[HSE06@PBE] tetragonal Sr₂ZnN₂ [I4/mmm, #139]: calculated band gap = 1.75 eV
[RPBE] WC-type NbN: calculated band gap = 0.00 eV; vs experimental value: NbN (δ, cubic, Fm-3m): band gap = 0 eV (a metal, no gap)
[GW (G0W0 from PBE)] 3C-SiC [F-43m], at 6 GPa: calculated band gap = 2.15 eV; vs experimental value: SiC (β (cubic, 3C), F-43m) at ambient pressure: band gap = 2.3 eV
[HSE06@PBE] trigonal AlBP₂ [P3m1, #156], -0.5% equibiaxial strain in (112̄0): calculated band gap = 1.03 eV
[PBE] D03 Cu₃Al, +1.6% equibiaxial strain in (001): calculated band gap = 0.00 eV
[PBEsol] YGa2 [P6/mmm], -2.25% biaxial strain in the (11-20) plane, other dimensions held: calculated band gap = 0.00 eV; vs experimental value: unstrained YGa2 (C32, P6/mmm): band gap = 0 eV (a metal, no gap)
[RPBE] tetragonal Li₂CaSiO₄ [I4̄2m, #121]: calculated band gap = 5.13 eV
[r2SCAN] B1 BaO: calculated band gap = 2.29 eV; vs experimental value: band gap = 3.98 eV (NaCl structure, 2 K, direct, at X)
[HSEsol] vacancy-ordered double perovskite Cs₂SnCl₆: calculated band gap = 3.98 eV; vs experimental value: band gap = 3.9 eV (vacancy-ordered double perovskite)
[GW (G0W0 from PBE)] wurtzite ZnS [P63mc], +2.25% biaxial strain in the (0001) plane: calculated band gap = 3.33 eV; vs experimental value: unstrained ZnS (2H, P63mc): band gap = 3.91 eV (2 K, gap at Gamma)
[GW (G0W0 from PBE)] cubic YNiSb [F4̄3m, #216], P = 3 GPa: calculated band gap = 0.90 eV
[PW91] cubic Mg₂Cd [Fm3̄m, #225], cell parameters taken from Mg₂Sn: calculated band gap = 0.00 eV
[PBEsol] cubic SrH₂ [Fm3̄m, #225]: calculated band gap = 0.49 eV
[HSE06@PBE] monoclinic ordered MgTe₀.₅Se₀.₅ [Cm, #8]: calculated band gap = 2.87 eV
[HSE06] KNa2CuO2 [I4mm], at 8 GPa: calculated band gap = 3.50 eV
[r2SCAN] tetragonal ordered Sc₀.₂₅Ga₀.₂₅Al₀.₅N [P4mm, #99], -1% [001] uniaxial strain: calculated band gap = 1.16 eV
[HSE06] zinc blende BP: calculated band gap = 1.98 eV; vs experimental value: band gap = 2.0 eV (zinc blende)
[HSE06] antifluorite Li₂Te, uniaxial strain ∥ [111]: +2.4%, transverse dimensions constant: calculated band gap = 3.58 eV
[PBE] rock salt NaBr: calculated band gap = 4.06 eV; vs experimental value: band gap = 7.5 eV (NaCl structure, approximate value)
[HSE06@PBE] antiperovskite Sr3NSb [Pm-3m]: calculated band gap = 1.16 eV; vs experimental value: band gap = 1.15 eV (powder, diffuse reflectance)
[PBE+D3(BJ)] hexagonal BaAlGa [P6̄m2, #187]: calculated band gap = 0.00 eV
[r2SCAN] trigonal CdP₂O₆ [P3̄1m, #162], cell parameters taken from CdAs₂O₆: calculated band gap = 3.09 eV
[revPBE] LaAlGe [I41md], +3.6% biaxial strain in the (001) plane: calculated band gap = 0.00 eV; vs experimental value: unstrained LaAlGe (I41md): band gap = 0 eV (a metal, no gap)
[PBEsol] rhombohedral KYS₂ [R3̄m, #166], +1.5% equibiaxial strain in (0001): calculated band gap = 2.27 eV; vs experimental value: KYS2 (R-3m): band gap = 4.01 eV (doped, band edge in photoluminescence excitation)
[r2SCAN] hexagonal WVN₂ [P6̄m2, #187]: calculated band gap = 0.00 eV
[WC] NbAs [I41md]: calculated band gap = 0.00 eV; vs experimental value: band gap = 0 eV (a metal, no gap)
[GW (G0W0 from PBE)] cubic LiI: calculated band gap = 5.95 eV; vs experimental value: band gap = 6.1 eV (rock salt, mostly low-temperature values)
[PBEsol+SOC] rock-salt NbC [Fm-3m], +3% biaxial strain in the (001) plane, other dimensions held: calculated band gap = 0.00 eV; vs experimental value: unstrained NbC (NaCl type, Fm-3m): band gap = 0 eV (a metal, no gap)
[vdW-DF] NaNCO [R3m], -1% biaxial strain in the (11-20) plane: calculated band gap = 4.52 eV
[GW (G0W0 from LDA)] rock salt SrS, P = 4 GPa: calculated band gap = 3.86 eV; vs experimental value: SrS (Fm-3m) at ambient pressure: band gap = 4.1 eV
[GW (G0W0 from PBE)] CsK3H4 [Pm-3m]: calculated band gap = 4.73 eV
[LDA] rhombohedral ordered AlP₀.₂₅Sb₀.₇₅ [R3m, #160], cell parameters taken from Al₄PAs₃ (remark: doubtful: the gap is so narrow that the bands may be crossed or inverted): calculated band gap = 0.12 eV